First-principles data

tetragonal SnGeSi₁₄ (P4̄2m)
functional: revPBE
computed band gap: 0.37 eV

orthorhombic Ba₂LaCu₃O₇
functional: r2SCAN+D4
computed band gap: 0.00 eV

orthorhombic Hg₂Zn₃S₄Se (Imm2)
functional: DFT-PBE
computed band gap: 0.37 eV

HfVSe4 (P21/c)
functional: DFT-HSE06
computed band gap: 0.00 eV

PbGe7 (P3m1), +2.4% uniaxial strain along [1-100]
functional: DFT-PBE
computed band gap: 0.00 eV

trigonal HfZrS₃Se (P3m1)
functional: PBE+D3(BJ)
computed band gap: 0.39 eV

Hf2VN3 (P-3m1)
functional: DFT-PBEsol
computed band gap: 0.00 eV

trigonal Cd₃Mg₃S₅Te (P3m1), +4.5% [0001]/[11̄00] shear strain
functional: PBE0@PBE
computed band gap: 1.67 eV

monoclinic NaLiTaNbO₆ (C2), ε_biax = -1% in the (100) plane
functional: DFT-PBEsol
computed band gap: 3.85 eV

HfZr3O8 (P-4m2), +2.4% uniaxial strain along [110]
functional: DFT-PBE
computed band gap: 3.91 eV

RuO2 (P42/mnm), -1% uniaxial strain along [001]
functional: PW91
computed band gap: 0.00 eV
experiment: unstrained RuO2 (P42/mnm): band gap 0 eV (a metal, no gap)

zinc-blende HfC
functional: DFT-HSE06
computed band gap: 0.92 eV

tetragonal HfZrO₄ (P4̄m2)
functional: AM05
computed band gap: 4.16 eV

orthorhombic Ta₂S₅ (Pbam)
functional: RPBE
computed band gap: 0.60 eV

GaSe (P63/mmc), +1% biaxial strain in the (11-20) plane
functional: WC+SOC
computed band gap: 0.00 eV
experiment: unstrained GaSe (phase not stated): band gap 2.0 eV (approximate value)

CuAu-ordered GaAlN₂ (P4̄m2), +3% [110]/[001] shear strain
functional: GW (G0W0 from PBE)
computed band gap: 4.00 eV